Computed values

VPtSSe3 (P3m1) | PBE+D3(BJ) | electronic density of states near the Fermi level (within about 0.2 eV) 0.384 states/eV per atom | spin polarization near the Fermi level 73.25 % | maximum atom-resolved spin moment 1.273 μ_B
BiGaS3 (R3c), at 0.5 GPa | DFT-PBE | harmonic mean of the directional hole effective masses 0.501 m_e
LiMgO2 (P4/mmm), at 10 GPa | PET-OMAD-S (machine-learned potential) | average volume per atom 9.2 Å3/atom
MnFe2Pd4Ni5 (Pmm2), -1% biaxial strain in the (001) plane | PET-OMat-S (machine-learned potential) | strain-induced change in total energy 1.730 meV per atom | mean in-plane stress σ_∥ (positive = tensile) -2.202 GPa
ordered CuS0.5Se0.5 (R3m) | DFT-PBEsol | electronic density of states near the Fermi level (within about 0.2 eV) 0.793 states/eV per atom | mean carrier speed at the Fermi energy 4.818 10⁵ m/s
4H-zinc sulfide (P6_3mc), +3% shear strain between [11-20] and [1-100] | MACE-MPA-0 (machine-learned potential) | strain-induced change in total energy 1.673 meV per atom | τ 0.886 GPa
BaB2S4 (Cc), +2.4% biaxial strain in the (100) plane, other dimensions held | DFT-PBEsol | m_e* 1.10 m_e
ordered Zr0.5Ti0.5O2 (I-4m2) | DFT-PBE | E_f -3.20 eV/atom [measured: ZrTiO4 (orthorhombic alpha-PbO2 type, disordered, Pbcn): formation enthalpy -2015 kJ/mol (powder, 298 K, oxide-melt solution calorimetry with tabulated oxide enthalpies)]
tin disulfide (SnS2) (Fd-3m) | DFT (LDA) | average volume per atom 22.3 Å3/atom
ordered Cd0.5Zn0.5Te (P3m1), -0.5% biaxial strain in the (0001) plane | bond-order (force field) (remark: without LO-TO splitting) | highest Γ-point phonon frequency 227 cm⁻¹
SnPb2CGe2 (P3m1) | optB86b-vdW | electronic density of states near the Fermi level (within about 0.2 eV) 0.385 states/eV per atom
TiSiO4 (Cmmm), +1.5% uniaxial strain along [001] | SevenNet-l3i5 (machine-learned potential) | average volume per atom 9.4 Å3/atom
CuTaS3 (Pnma) | DFT-PBEsol | calculated smallest direct gap 0.343 eV [measured: band gap 1.24 eV (photoluminescence)]
Pb2AlNbO6 (P4/mmm) | PBE0@PBE | calculated VBM–CBM gap 3.00 eV
ordered Hf0.75Zr0.25O2 (P-4m2), -1% biaxial strain in the (001) plane | DFT-PBE | out-of-plane strain ε_⊥ for the (001) orientation 0.450 %
LiH2OCl (Cmcm), +0.75% biaxial strain in the (100) plane | DFT-HSE06 | calculated smallest direct gap 6.781 eV
TaNbN (P4/nmm), +1.6% uniaxial strain along [110] | DFT-PBEsol | mean lateral strain ε_lat -0.417 %
Zn3SeTe2 (C222) | DFT-PBEsol | m_e* 0.05 m_e
CuGaSSe (Cc) | HSE06+D3(BJ)-ATM | calculated VBM–CBM gap 1.53 eV [measured: CuGaSSe (I-42d): optical gap 1.92 eV (temperature not clearly stated, probably 77 K, absorption)]
YCoGa5 (P4/mmm), at 3 GPa | DFT-PBE (remark: without LO-TO splitting) | highest Γ-point phonon frequency 261 cm⁻¹
Y2CaSe4 (Fd-3m) | DFT-r2SCAN | softest optical mode frequency at q = 0 (negative if unstable) 50.08 cm⁻¹
westerveldite (iron arsenide), +3.6% shear strain between [001] and [100] | DFT-PBE (remark: doubtful) | electronic density of states near the Fermi level (within about 0.2 eV) 0.293 states/eV per atom
RhCo (P3m1) | MACE-MPA-0 (machine-learned potential) | arithmetic mean of the Voigt and Reuss shear moduli 114.4 GPa | Hill Young's modulus E_H 294.7 GPa | C11 416.0 GPa | C12 165.8 GPa | C13 133.3 GPa | C33 389.9 GPa
Mn5Pt2Pd3 (P2/m), +3.6% biaxial strain in the (010) plane | DFT-PBE | lattice parameter along the a axis 7.120 Å | b-axis lattice constant 2.889 Å | cell parameter along the c axis 7.723 Å | density 10.35 g/cc | average nearest-neighbor distance ⟨d_NN⟩ 2.743 Å | distance from platinum to the closest atom in its first coordination shell 2.733 Å
Ga5N4As (R3m) | PET-OMat-S (machine-learned potential) | arithmetic mean of the Voigt and Reuss shear moduli 63.20 GPa | Hill Young's modulus E_H 162.0 GPa | C11 210.7 GPa | C12 70.32 GPa | C13 76.94 GPa | C33 248.6 GPa
ordered GeS0.25Se0.75 (Pm) | HSE06@PBE | calculated VBM–CBM gap 1.32 eV [measured: GeS0.25Se0.75 (alloy, Pnma): band gap 1.27 eV (nanostructure, diffuse reflectance)]
InAl4P2As3 (R3m), +1% uniaxial strain along [0001] | PBE+D3(BJ) | m_e* 0.36 m_e
tantalum pentoxide (Ta2O5) (Cm), +4.5% shear strain between [100] and [010] | DFT (LDA) (remark: doubtful: the differences between the cells may be largely numerical noise or rounding) | m_e* 2.25 m_e
CaZrIr6Si4 (P6/mmm) | DFT-PBE | E_f -0.71 eV/atom
Pb2TeS (Fmmm) | DFT (LDA) | electronic density of states near the Fermi level (within about 0.2 eV) 0.303 states/eV per atom
GeTiO3 (Pm-3m) | SevenNet-0 (machine-learned potential) | softest optical mode frequency at q = 0 (negative if unstable) -308.2 cm⁻¹
EuAuAs2 (Cmce) | PBE+U | maximum atom-resolved spin moment 6.680 μ_B